Calculated properties

As measured, HgGa2S4 (I-4) has a volume of 22.21 Å³/atom (diffraction). Calculations on defect chalcopyrite HgGa2S4 [I-4] with MACE-MPA-0 (machine-learned potential) yield a volume of 23.9 Å³ per atom.
With PBEsol, we obtain for CrWVO6 [P-421m] a volume of 10.3 Å³ per atom.
With CHGNet 0.3.0 (machine-learned potential), we obtain for monoclinic Ti2NbMoS8 [C2/m] a volume of 19.2 Å³ per atom.
With PBEsol, we obtain for Ga5AlN6 [Cm] a volume of 11.2 Å³ per atom.
Calculations on monoclinic Al2Sc2InN5 [C2/m] with LDA yield a volume of 10.1 Å³ per atom.
With PBE, we obtain for rhombohedral In6GaSb7 [R3m] (ε_biax = -0.8% in the (0001) plane) a volume of 35.2 Å³ per atom.
Calculations on cubic LuYAl2O6 [Fm-3m] (external pressure of 8 GPa) with revTPSS yield a volume of 9.6 Å³ per atom.
With PBE+D3(BJ), we obtain for trigonal TiSnS4 [P3m1] a volume of 20.6 Å³ per atom.
Calculations on B1 CaSe with PET-OMat-S (machine-learned potential) yield a volume of 26.6 Å³ per atom.
With PBEsol, we obtain for tetragonal MnFePtNi5 [P4/mmm] a volume of 11.4 Å³ per atom.
With Stillinger-Weber (force field), we obtain for trigonal Cd2HgZnTe4 [P3m1] (P3m1 ordered phase, 30% dissimilar pairs) a volume of 32.4 Å³ per atom.
With PET-MAD-S 1.6 (machine-learned potential), we obtain for monoclinic Ga2NAs [Cm] a volume of 16.5 Å³ per atom.
In experiments on CoSbS (Pmn21) at ambient pressure, the volume is 17.15 Å³/atom (diffraction). Calculations on costibite CoSbS [Pmn2_1] (external pressure of 2.5 GPa) with PET-OMat-S (machine-learned potential) yield a volume of 16.8 Å³ per atom.
Calculations on tetragonal Nb8Ni2SnSi [P422] (ε_biax = +1.5% in the (110) plane) with PET-MAD-S 1.6 (machine-learned potential) yield a volume of 17.2 Å³ per atom.
When unstrained CdGeP2 (I-42d) is measured, the volume is 22.15 Å³/atom (diffraction). Calculations on rhombohedral CdGeP2 [R3m] (ε_biax = -1.5% in the (0001) plane) with PET-OMat-S (machine-learned potential) yield a volume of 23.4 Å³ per atom.
With PET-OMat-S (machine-learned potential), we obtain for tetragonal LaFe2Ge2 [I4/mmm] a volume of 17.5 Å³ per atom.
With CHGNet 0.3.0 (machine-learned potential), we obtain for hexagonal MnFeGe [P6_3/mmc] (ε_biax = -1% in the (0001) plane) a volume of 12.3 Å³ per atom.
With PBEsol, we obtain for tetragonal Hf2ZrNbO8 [P-4m2] a volume of 10.7 Å³ per atom.
Calculations on orthorhombic SrSnS2 [Pmm2] with PW91 yield a volume of 26.8 Å³ per atom.
Calculations on trigonal Cd3MgCu2O6 [P31m] with WC yield a volume of 13.8 Å³ per atom.
In the lab, unstrained V5B2Si (I4/mcm) shows a volume of 11.38 Å³/atom (diffraction). With PBEsol, we obtain for V5B2Si T2 phase (ε_biax = +1% in the (001) plane) a volume of 11.2 Å³ per atom.
Calculations on Sn2GeC5 [Pmm2] with PBEsol yield a volume of 14.6 Å³ per atom.
With r2SCAN, we obtain for rhombohedral Pb3HgTe4 [R3m] a volume of 43.6 Å³ per atom.
With PET-MAD-S 1.6+D3(BJ) (machine-learned potential), we obtain for hexagonal CsRbMg2Cl6 [P-6m2] a volume of 26.8 Å³ per atom.